DFT results

- orthorhombic BaSiN2 (Cmce): DFT (r2SCAN) mh* along the heaviest direction 5.56 m_0, energy separation between the highest and second-highest valence bands at the VBM k-point 0.38 eV, smallest vertical gap to the next band up among states near the conduction band edge 0.00 eV, smallest separation ΔE_min to the next band for near-edge hole states 0.19 eV, magnitude of the exchange splitting of the conduction band edge 0.00 eV, splitting between the spin-up and spin-down valence band maxima 0.00 eV
- trigonal InTe (P-3m1): r2SCAN+rVV10 theoretical bandgap 0.51 eV [expt.: InTe (I4/mcm): band gap = 0.22 eV (polycrystal, optical absorption)]
- cubic NaTaO3 (Fd-3m): DFT (r2SCAN) magnetization M 0.00 Bohr magnetons per atom
- tetragonal Ir5Zn2GaB2 (P4/mbm): DFT (r2SCAN) mass per unit volume 15.52 g/cm3, formation energy ΔEcp relative to the most competing phases 21 meV/atom, cohesive energy Ec 5.70 eV per atom, total density of states (TDOS) at EF 0.22 per eV per atom
- monoclinic Pr3Ga5O12 (Pm): DFT (r2SCAN) mean atomic volume 11.7 Å3/atom
- rhombohedral InAlTe3 (R3m): r2SCAN+rVV10 theoretical minimum direct energy gap 0.98 eV
- hexagonal Ca2CuPBr2 (P6_3/mmc): r2SCAN+rVV10 with independent particles and HSE06's gap, where absorption reaches 1 per μm (remark: by direct transitions alone, 0.72 eV above the indirect gap) optical absorption edge taken at α = 1 μm⁻¹ 2.53 eV
- hexagonal Nb2Sb3S4F (P-6m2): vdW-DF-cx magnetization M 0.00 Bohr magnetons per atom
- triclinic VH2BO5 (P1): DFT (r2SCAN) mass per unit volume 2.55 g/cm3, cohesive energy Ec 5.29 eV per atom
- monoclinic BeGe2F6 (C2): r2SCAN+rVV10 mass per unit volume 3.46 g/cm3, formation energy ΔEcp relative to the most competing phases 49 meV/atom, cohesive energy Ec 4.53 eV per atom
- K3OCl (Pm-3m): hybrid DFT (HSE06) mean atomic volume 27.6 Å3/atom
- SrCu2SiSe4 (I222): DFT-PBE average electron effective mass 0.40 m_0
- cubic Ti6OsSb (Pm-3): DFT (r2SCAN) mean atomic volume 16.6 Å3/atom
- cubic Li2ZnCl4 (Fd-3m): r2SCAN+rVV10 mass per unit volume 2.73 g/cm3, formation energy ΔEcp relative to the most competing phases -7 meV/atom, cohesive energy Ec 3.28 eV per atom
- cubic ScMg (Fd-3m): DFT (r2SCAN) (remark: the magnetic order is undecided) max. atomic moment 0.16 μB, magnetic polarization J 0.00 T, Fermi-level spin polarization magnitude 0.0 %, lowest energy among non-FM spin configurations, referenced to FM -4 meV per magnetic atom
- orthorhombic FeF2 (Pbca): r2SCAN+U theoretical minimum direct energy gap 2.97 eV
- tetragonal Rb2SnBr4 (P4/mmm): hybrid DFT (HSE06) theoretical minimum direct energy gap 0.53 eV
- Ba2Mg3Cd (R-3m): DFT (r2SCAN) mass per unit volume 3.87 g/cm3, formation energy ΔEcp relative to the most competing phases 29 meV/atom, cohesive energy Ec 1.86 eV per atom, total density of states (TDOS) at EF 1.19 per eV per atom
- rhombohedral Cu2OF3 (R-3): DFT (r2SCAN) formation enthalpy -1.38 eV per atom
- Pd8Pt11Zn5 (P4/mmm): DFT (r2SCAN) formation energy ΔEcp relative to the most competing phases 16 meV/atom, total density of states (TDOS) at EF 0.83 per eV per atom
- tetragonal PaSiTe (I4/mmm): r2SCAN+rVV10 mass per unit volume 8.89 g/cm3, cohesive energy Ec 5.52 eV per atom, total density of states (TDOS) at EF 0.73 per eV per atom
- tetragonal LaPtGa3 (I4mm): DFT (r2SCAN) formation enthalpy -0.91 eV per atom
- monoclinic Pb2GeCl6 (P2_1/c): r2SCAN+rVV10 pressure derivative of the average refractive index (dn/dP) 54.62 10⁻³ per GPa, highest photoelastic stress coefficient 37.44 per TPa, max. AOFM for longitudinal acoustic waves 154.51 10⁻¹⁵ s³/kg, largest Brillouin scattering figure of merit n⁷p²/ρv 1232 10⁻⁹ m² s/kg
- tetragonal TlReO4: r2SCAN+rVV10 mass per unit volume 7.18 g/cm3, formation energy ΔEcp relative to the most competing phases -154 meV/atom, cohesive energy Ec 5.28 eV per atom [expt.: TlReO4 (phase not stated): density = 6.89 g/cm³]